Simulation summary

PBE gives NaCd2 (Fd-3m, no. 227) a volume of 25.5 Å³ per atom.
PET-OMAD-S (machine-learned potential) predicts that SnGe2N4 (Imma, no. 74) (under biaxial strain of +2% in the (001) plane) has a volume of 11.3 Å³ per atom.
PBE+U predicts that FeAl3B6O15 (R3, no. 146) has a volume of 10.5 Å³ per atom.
PET-OMat-S (machine-learned potential) gives ordered W0.375Mo0.625N (C2/m, no. 12) (under uniaxial strain of -2% in the [001] direction) a volume of 10.0 Å³ per atom.
PET-OMat-S+D3(BJ) (machine-learned potential) predicts that rorisite (CaFCl) (P4/nmm) (at 2.5 GPa) has a volume of 16.4 Å³ per atom. As measured, CaFCl (P4/nmm) at ambient pressure has a volume of 17.23 Å³/atom (diffraction).
BKS (force field) gives SiO2 (Cc) (-1.2% uniaxial strain along [010]) (remark: doubtful: it relaxed to a cell whose proportions differ from the given one's by over 8%) a volume of 14.4 Å³ per atom. In the lab, unstrained SiO2 (Cc) shows a volume of 14.74 Å³/atom (diffraction).
LDA gives Zn3O2S (Imm2, no. 44) a volume of 13.5 Å³ per atom.
rev-vdW-DF2 predicts that Pt2InBi (Pmn21, no. 31) has a volume of 21.1 Å³ per atom.
r2SCAN gives Ta3Al5 (Pmmm, no. 47) a volume of 16.1 Å³ per atom.
vdW-DF-cx gives Zn2NCl (P3m1, no. 156) a volume of 16.5 Å³ per atom.
PBEsol gives VW3CN3 (Cm, no. 8) a volume of 10.9 Å³ per atom.
PBE gives Co2ZrSi2 (I4/mmm, no. 139) a volume of 13.5 Å³ per atom.